We ran HSE06 on Na$_2$Pd$_3$O$_4$ (Immm) (+1% uniaxial strain along [001]) (remark: without LO-TO splitting) and found that its ω$_{max}$(Γ) is 614 cm^-1. We ran HSE06 on Sn$_3$Si$_6$C (Imm2) (remark: without LO-TO splitting) and found that its ω$_{max}$(Γ) is 502 cm^-1. When InGaAsP (P-4m2) (+0.75% uniaxial strain along [001]) is calculated with HSE06 (remark: without LO-TO splitting), the ω$_{max}$(Γ) is 352 cm^-1. When MoPd3 (P63/mmc) is calculated with r2SCAN (remark: without LO-TO splitting), the ω$_{max}$(Γ) is 233 cm^-1. When PdIn (P6$_3$/mmc) (on the lattice of AuIn) is calculated with HSE06 (remark: without LO-TO splitting), the ω$_{max}$(Γ) is 167 cm^-1. We ran PET-MAD-S 1.6 (machine-learned potential) on Na2SCl4IBr (I4) (remark: without LO-TO splitting) and found that its ω$_{max}$(Γ) is 284 cm^-1. When Ca$_2$AuCu (P4/mmm) is calculated with MACE-MPA-0 (machine-learned potential) (remark: without LO-TO splitting), the ω$_{max}$(Γ) is 173 cm^-1. We ran Stillinger-Weber (force field) on CdHgZn$_3$Se$_5$ (R3m) (remark: without LO-TO splitting) and found that its ω$_{max}$(Γ) is 324 cm^-1. We ran PBEsol on strontium pyrotantalate (Sr$_2$Ta$_2$O$_7$) (Cmcm) (+2.25% shear strain between [100] and [001]) (remark: without LO-TO splitting) and found that its ω$_{max}$(Γ) is 865 cm^-1. When BaMn2Bi2 (I4/mmm) (at 0.5 GPa) is calculated with PBEsol (remark: without LO-TO splitting), the ω$_{max}$(Γ) is 193 cm^-1. When cesium hydrosulfide (CsHS) (P2$_1$/m) (on the lattice of CsHSe) is calculated with PBEsol (remark: without LO-TO splitting), the ω$_{max}$(Γ) is 2575 cm^-1. When YSc$_2$GaN$_4$ (R3m) is calculated with PBEsol (remark: without LO-TO splitting), the ω$_{max}$(Γ) is 630 cm^-1. When Lu4SnC2Sb (P-6m2) is calculated with HSE06 (remark: without LO-TO splitting), the ω$_{max}$(Γ) is 523 cm^-1. When Sc$_2$BaSnO$_6$ (R3) is calculated with MACE-MPA-0 (machine-learned potential) (remark: without LO-TO splitting), the ω$_{max}$(Γ) is 640 cm^-1. We ran PBEsol on BaZn2Pb3S6 (C2/m) (remark: without LO-TO splitting) and found that its ω$_{max}$(Γ) is 286 cm^-1. When NiCu$_2$Sn$_2$ (P-6m2) is calculated with PET-OMat-S (machine-learned potential) (remark: without LO-TO splitting), the ω$_{max}$(Γ) is 234 cm^-1. We ran non-SCC DFTB (tight binding) on 15R-silicon carbide (R3m) (remark: without LO-TO splitting) and found that its ω$_{max}$(Γ) is 802 cm^-1. Experiment gives it a highest zone-centre phonon of 965 cm⁻¹ (15R, Raman). We ran PET-MAD-S 1.6+D3(BJ) (machine-learned potential) on HfTi$_2$S$_6$ (P-31m) (-1% biaxial strain in the (0001) plane) (remark: without LO-TO splitting) and found that its ω$_{max}$(Γ) is 384 cm^-1. When Cs$_2$AgAs (Cmcm) (+1.5% biaxial strain in the (001) plane) is calculated with r2SCAN (remark: without LO-TO splitting), the ω$_{max}$(Γ) is 211 cm^-1. When InSeH (P-1) is calculated with rVV10 (remark: without LO-TO splitting), the ω$_{max}$(Γ) is 4171 cm^-1. We ran r2SCAN on RuCo2GeSi2 (P4mm) (remark: without LO-TO splitting) and found that its ω$_{max}$(Γ) is 430 cm^-1. When Cd$_5$ZnS$_5$Se (P3m1) is calculated with PET-MAD-S 1.6 (machine-learned potential) (remark: without LO-TO splitting), the ω$_{max}$(Γ) is 319 cm^-1. We ran N12 on CaScCu$_2$Ga$_2$ (P-3m1) (remark: without LO-TO splitting) and found that its ω$_{max}$(Γ) is 243 cm^-1. We ran SevenNet-0 (machine-learned potential) on MoNi$_4$ (I4/m) (remark: without LO-TO splitting) and found that its ω$_{max}$(Γ) is 247 cm^-1. When Mo$_3$Se$_4$Te$_2$ (P-3m1) is calculated with r²SCAN+rVV10 (remark: without LO-TO splitting), the ω$_{max}$(Γ) is 301 cm^-1. When Mg2Zn2SeTe3 (P-4m2) (+2.25% shear strain between [100] and [001]) is calculated with PBEsol (remark: without LO-TO splitting), the ω$_{max}$(Γ) is 308 cm^-1. We ran r²SCAN+D3(BJ) on In$_3$AsS$_2$Se$_4$ (Cm) (on the lattice of Sb3AsS2Se4) (remark: without LO-TO splitting) and found that its ω$_{max}$(Γ) is 257 cm^-1. We ran r2SCAN on MgCd3S3Se (P3m1) (+2.4% biaxial strain in the (0001) plane, other dimensions held) (remark: without LO-TO splitting) and found that its ω$_{max}$(Γ) is 308 cm^-1. When Cd$_2$Sn$_3$O$_8$ (C2/m) (at 3 GPa) is calculated with PBEsol (remark: without LO-TO splitting), the ω$_{max}$(Γ) is 646 cm^-1. When aluminum antimonide (AlSb) (P6$_3$/mmc) (+1% biaxial strain in the (0001) plane) is calculated with r2SCAN (remark: without LO-TO splitting), the ω$_{max}$(Γ) is 306 cm^-1. Experimentally, unstrained AlSb (F-43m) has a highest zone-centre phonon of 319 cm⁻¹ (infrared reststrahlen reflectivity). When ScIn$_3$AlN$_5$ (R3m) is calculated with HSE06 (remark: without LO-TO splitting), the ω$_{max}$(Γ) is 755 cm^-1. When Rb$_3$NaAuICl$_2$ (Pm) (+1.5% shear strain between [100] and [010]) is calculated with PET-OMAD-S (machine-learned potential) (remark: without LO-TO splitting), the ω$_{max}$(Γ) is 147 cm^-1.